{"compound": "WMoRu₄Ag₂", "space_group": "Amm2", "method": "r²SCAN", "theoretical bandgap [eV]": 0.00}
{"compound": "Sc2ZrAuCu2Al3", "space_group": "Amm2", "method": "GGA-PBEsol", "N(E) within ~0.2 eV of EF [states/eV per atom]": 0.674, "Voigt–Reuss–Hill shear modulus [GPa]": 48.87, "VRH Young's modulus [GPa]": 128.6, "Poisson's ratio νH in the Hill approximation": 0.315, "polycrystalline longitudinal sound velocity [km s⁻¹]": 5.333, "polycrystalline shear wave velocity [km s⁻¹]": 2.769}
{"compound": "Ti3MoIr2", "space_group": "Cmmm", "method": "DFT-LDA", "remark": "doubtful: it includes the strain energy of another functional's geometry", "E_f [eV per atom]": -0.72}
{"compound": "CaAg₅", "space_group": "F4̄3m", "method": "r²SCAN", "remark": "without LO-TO splitting", "highest-frequency Γ mode without LO–TO splitting [cm⁻¹]": 238}
{"compound": "BaMn₂Sb₂O", "space_group": "P4/mmm", "method": "AM05", "N(E) within ~0.4 eV of EF [states/eV per atom]": 0.631, "maximum local spin moment [μ_B]": 3.205}
{"compound": "Ba₂STe", "space_group": "R3̄m", "method": "GGA-PBEsol", "lowest optical phonon frequency at Γ (imaginary shown as negative) [cm⁻¹]": 72.12, "κl,avg (300 K) [W/(m·K)]": 2.852, "κ_lat ⊥ c at 300 K [W/(m·K)]": 2.642, "c-axis lattice thermal conductivity at 300 K [W/(m·K)]": 3.273, "average lattice thermal conductivity of the isotopically pure crystal at 300 K [W/(m·K)]": 2.877}
{"compound": "PdAlTe₄", "space_group": "C2/m", "system": "under biaxial strain of -2.4% in the (001) plane, other dimensions fixed", "method": "r²SCAN", "theoretical bandgap [eV]": 0.00}
{"compound": "Mg2HgZn3Te6", "space_group": "P3m1", "method": "HSE", "theoretical lowest direct band-gap energy E_dir [eV]": 1.377, "reciprocal of the direction-averaged inverse hole effective mass [m₀]": 0.301}
{"compound": "Al₅Ga", "space_group": "Cmmm", "method": "HSE", "remark": "doubtful: it includes the strain energy of another functional's geometry", "E_f [eV per atom]": 0.03}
{"compound": "Sr₂CaS₃", "space_group": "P3̄m1", "method": "r²SCAN", "static dielectric constant κ": 10.7}
{"compound": "zinc-blende gallium antimonide", "space_group": "F4̄3m", "method": "PET-OMat-S (machine-learned potential)", "κl,avg (300 K) [W/(m·K)]": 25.47, "average lattice thermal conductivity of the isotopically pure crystal at 300 K [W/(m·K)]": 26.05, "experiment": "thermal conductivity 0.33 W/(cm K) (zincblende)"}
{"compound": "FrCs₂I₃Br₆", "space_group": "C2/m", "method": "PET-MAD-S 1.6 (machine-learned potential)", "incompressibility [GPa]": 12}
{"compound": "BaCaAu₂As₂", "space_group": "C2/m", "method": "HLE16", "theoretical bandgap [eV]": 0.00}
{"compound": "LiCu2Si", "space_group": "Fm-3m", "system": "at 10 GPa", "method": "DFT-LDA", "N(E) within ~0.2 eV of EF [states/eV per atom]": 0.202, "mean Fermi velocity ⟨vF⟩ [10⁵ m/s]": 11.24}
{"compound": "BaCa3Se4", "space_group": "P4/mmm", "system": "at 2 GPa", "method": "DSH", "theoretical bandgap [eV]": 3.46}
{"compound": "CdScAsSe", "space_group": "R3m", "method": "r²SCAN", "cell volume per atom [Å^3/atom]": 28.5}
{"compound": "TaNbCSe₂", "space_group": "P3m1", "method": "PBEsol+DMFT", "theoretical bandgap [eV]": 0.00}
{"compound": "Ni₆SbAs", "space_group": "Cmmm", "method": "r²SCAN", "lowest optical phonon frequency at Γ (imaginary shown as negative) [cm⁻¹]": -65.30}
{"compound": "K4NaLi3S2Se2", "space_group": "Fmm2", "method": "HSE", "theoretical bandgap [eV]": 3.64}
{"compound": "thallium arsenic selenide", "space_group": "R3m", "system": "at p = 0.5 GPa", "method": "HSE03", "remark": "without LO-TO splitting", "highest-frequency Γ mode without LO–TO splitting [cm⁻¹]": 247}
{"compound": "TaOCl2Br", "space_group": "C2/m", "method": "DFT-LDA", "remark": "doubtful: it includes the strain energy of another functional's geometry", "E_f [eV per atom]": -1.94}
{"compound": "SrO₃", "space_group": "Aea2", "method": "GGA-PBEsol", "theoretical bandgap [eV]": 2.17}
{"compound": "CrIrSe", "space_group": "Cmcm", "system": "at the lattice parameters of CrIrTe", "method": "HSE06+D3(BJ)", "theoretical bandgap [eV]": 0.00}
{"compound": "B2 PdCu", "system": "(111) in-plane biaxial strain of -1.5%", "method": "HSE", "cell volume per atom [Å^3/atom]": 13.2, "experiment": "unstrained PdCu (Pm-3m): volume 13.34 Å³/atom (diffraction)"}
{"compound": "lead(II) oxide", "space_group": "P2₁3", "system": "at the lattice parameters of SnO", "method": "DFT-LDA", "theoretical bandgap [eV]": 2.00, "experiment": "unstrained PbO (phase not stated): band gap 2.8 eV"}
{"compound": "Cs₂CoRhS₄", "space_group": "Imm2", "method": "GGA-PBEsol", "cell volume per atom [Å^3/atom]": 26.8}
{"compound": "SrPb₂Te₃", "space_group": "P3̄m1", "method": "DFT-LDA", "reciprocal of the direction-averaged inverse hole effective mass [m₀]": 0.255}
{"compound": "beta-tellurium trioxide", "system": "(0001) in-plane biaxial strain of +2.4%", "method": "r²SCAN", "perpendicular strain ε⊥ along the (0001) normal [%]": -1.436}
{"compound": "SnSi₄", "space_group": "C2/m", "method": "PET-OMat-S (machine-learned potential)", "maximum phonon frequency at Γ (simulation cell) [cm⁻¹]": 480.9}
{"compound": "LaLuNb₂O₈", "space_group": "Cm", "system": "(001) in-plane biaxial strain of -1%", "method": "HISS", "theoretical bandgap [eV]": 5.18}
{"compound": "Al₄PAs₃", "space_group": "Amm2", "method": "PBEsol+D3", "reciprocal of the direction-averaged inverse hole effective mass [m₀]": 0.256}
{"compound": "Mo₂PdIr₅", "space_group": "Amm2", "method": "PET-OMAD-S (machine-learned potential)", "Voigt–Reuss–Hill shear modulus [GPa]": 154.4, "VRH Young's modulus [GPa]": 401.9, "maximum phonon frequency at Γ (simulation cell) [cm⁻¹]": 249.1, "E_mix (ref. MoIr₃ and MoPd₃, both P63/mmc) [meV per atom]": 35.62, "Poisson's ratio νH in the Hill approximation": 0.301, "polycrystalline longitudinal sound velocity [km s⁻¹]": 5.438}